Simulation summary

Crystal	Space group	System	Method	Remark	Result	experiment
orthorhombic Sn₃ZnO₄	#25	-	rVV10	-	length of lattice vector a 3.889 angstrom; b 7.797 angstrom; lattice constant c 4.841 angstrom; mass density 5.492 g cm⁻³; mean NN distance 2.141 angstrom; avg. distance from Sn to its 4 NNs 2.261 angstrom	-
monoclinic PtNiAl₂	#4	-	PBEsol	-	length of lattice vector a 4.727 angstrom; b 4.761 angstrom; lattice constant c 4.731 angstrom; mass density 9.599 g cm⁻³; mean NN distance 2.457 angstrom; lattice angle β of the conventional cell 90.44 °	-
TiPBr	-	2D sheet	r2SCAN	doubtful	ionization potential (IP) 5.81 eV	-
trigonal MnFe₂	#164	-	PBEsol	-	formation energy from the elements 0.07 eV atom⁻¹	-
monoclinic Pt₆LiPd₃	#6	-	PBEsol	-	electronic DOS in a window of about ±0.4 eV centered on the Fermi energy 1.172 states/eV per atom; enthalpy of mixing ΔH_mix from the R3̄m end members Pt₃Pd₂ and Pt₃Li₂ -23.52 meV per atom	-
MnP₂GeSe₆	-	neutral selenium vacancy in a sheet, supercell of 30 atoms	PBE	doubtful	ionization potential (IP) 5.02 eV	-
monoclinic HfTa₂W₃C₆	#6	-	PET-OMat-S (machine-learned potential)	-	G_VRH 157.7 GPa; Young's modulus (Voigt–Reuss–Hill average) 405.1 GPa; highest Γ-point phonon frequency of the simulation cell 676.7 cm-1	-
hexagonal WS₂	#194	2D sheet, number of layers: 1	r2SCAN	-	computed bandgap 2.05 eV	WS2 (monolayer, P63/mmc): optical gap 1.97 eV (monolayer, photoluminescence)
rhombohedral ordered InSe₀.₅S₀.₅	#160	2D sheet, N = 2 layers	HSE06@PBE	doubtful	ionization potential (IP) 6.46 eV	-
trigonal TiNi₂Al₃ (101̄0)	#164	film thickness 7.2 Å	MEAM (force field)	-	specific surface energy 1.26 J/m^2	-
trigonal ordered Mg₀.₅Zn₀.₅Se	#156	aluminum substituting for zinc, substituted fraction x = 1/9	PET-OMat-S (machine-learned potential)	-	ΔE_sub 0.38 eV	-
orthorhombic AuCuSn₈ (010)	#21	film thickness 11.6 Å	PBEsol	-	mean NN distance 2.734 angstrom; film thickness measured between the outermost atomic centers 8.578 angstrom; shortest interatomic contact 2.677 angstrom	-